Calculated properties

Q: What does PBE give for HfO2 in P42/nmc (+0.75% biaxial strain in the (001) plane)?
A: The lowest ω_opt(Γ) (< 0 if imaginary) is -56.70 cm-1.

Q: What does PBE give for NaCuSe in P4/nmm, tetragonal ((110)-plane biaxial strain: +2.4%, cell clamped out of plane)?
A: The lowest ω_opt(Γ) (< 0 if imaginary) is 33.77 cm-1.

Q: What does revTPSS give for Fe3CoNi in R3m, rhombohedral?
A: The magnetic moment per atom is 2.0 μB per atom.

Task: estimate the PBE result for beta-iron monoboride in Pnma, orthorhombic ((001) biaxial strain, ε = +1%).
Answer: average DOS within approximately ±0.2 eV of the Fermi level 0.796 states/eV per atom, degree of spin polarisation around EF -68.53 %, largest on-site spin moment 1.272 Bohr magnetons, strain energy per atom 2.240 meV atom⁻¹ and avg. in-plane stress (+ = tension) 4.966 GPa
In experiments on unstrained FeB (Pnma), the ordered moment is 1.1 μB (for Fe, 4 K, magnetisation).

Task: estimate the PBEsol result for hafnium mononitride (HfN) in P6_3/mmc, hexagonal (initially NiAs-type).
Answer: volume 12 Å^3/atom
As measured, HfN (Fm-3m) has a volume of 11.53 Å³/atom (diffraction).

Q: What does PBE give for CaCo2B2 in Fddd, orthorhombic?
A: The magnetic moment per atom is 0.0 μB per atom.

Task: estimate the PBE result for barium aluminum tantalate (Ba2AlTaO6) in Fm-3m, cubic.
Answer: computed E_gap 3.5 eV

Q: What does vdW-DF-C09 give for MoSnS3Se in P3m1, trigonal (fixed MoReS3Se cell)?
A: The computed E_gap is 0.0 eV.

Task: estimate the PBE+D3(BJ) result for HgZnGaSb2 in P2/m, monoclinic (external pressure of 2 GPa).
Answer: volume 24 Å^3/atom

Q: What does PET-OMat-S (machine-learned potential) give for TiMoCo4 in F-43m, cubic?
A: The formation enthalpy is -0.1 eV/atom.

Q: What does LDA give for Sr3Co2O5Br2 in I4/mmm, tetragonal?
A: The volume is 15 Å^3/atom.

Q: What does PBE give for wurtzite boron nitride?
A: The volume is 6 Å^3/atom.
Measurements on BN (F-43m) find a volume of 5.91 Å³/atom (diffraction).

Task: estimate the PET-OMAD-S (machine-learned potential) result for PbCdSeTe in P3m1, trigonal.
Answer: elastic tensor component C11 43.61 GPa, elastic tensor component C12 23.15 GPa, elastic tensor component C13 20.55 GPa, elastic tensor component C33 48.88 GPa and elastic tensor component C44 -20.43 GPa

Task: estimate the LDA result for Bi5SbSe2Te7 in P3m1, trigonal (remark: doubtful: it includes the strain energy of another functional's geometry).
Answer: formation enthalpy -0.2 eV/atom

Q: What does PBEsol give for Ni4SiGe3 in Cm (-2.4% uniaxial strain along [100], other dimensions held)?
A: The average DOS within approximately ±0.2 eV of the Fermi level is 0.368 states/eV per atom, the strain energy per atom is 5.565 meV atom⁻¹ and the stress along the uniaxial loading direction (positive for tension) is -5.969 GPa.

Q: What does PBEsol give for Y2PtZn in P4/mmm, tetragonal ((001) biaxial strain, ε = +1%)?
A: The lowest ω_opt(Γ) (< 0 if imaginary) is 82.58 cm-1.

Q: What does LDA give for InGa2N3 in P6_3/mcm, hexagonal?
A: The electron effective mass m* is 0.15 m_e.

Task: estimate the HSE06 result for wurtzite gallium(III) arsenide.
Answer: computed E_gap 1.0 eV
In experiments on GaAs (phase not stated), the band gap is 1.5 eV (p-type, from I-V curves on (110) surface, scanning tunneling spectroscopy).

Task: estimate the PBE+D3(BJ) result for Hf2ZrSiSe8 in Amm2, orthorhombic.
Answer: cell length a 5.224 Å, unit-cell parameter b 7.427 Å, lattice parameter c 15.29 Å, calculated density 6.202 g/cm3, average nearest-neighbor distance 2.520 Å and minimum first-shell coordination distance d_min of Hf 2.544 Å

Task: estimate the LDA result for YGa2N3 in C2/c, monoclinic.
Answer: hole eff. mass (directional harmonic avg.) 0.410 m_e

Task: estimate the HSE06@PBE result for BaPbSn2O6 in I-42m, tetragonal ((001) biaxial strain, ε = +3%).
Answer: computed E_gap 1.9 eV

Task: estimate the MACE-MPA-0 (machine-learned potential) result for SrAl2SnO6 in R3.
Answer: formation enthalpy -2.6 eV/atom

Task: estimate the PBE result for In4GaSb5 in R3m, rhombohedral (external pressure of 3 GPa) (remark: doubtful).
Answer: average DOS within approximately ±0.2 eV of the Fermi level 0.025 states/eV per atom

Task: estimate the PBE+D3(BJ) result for a two-dimensional (2D) nanosheet of Hf2SSe2Te (fixed Pt2SSe2Te cell).
Answer: average nearest-neighbor distance 2.669 Å, geometric thickness (center to center of the outermost atoms) 9.389 Å and Hf-site bond length averaged over the 6 nearest neighbours 2.699 Å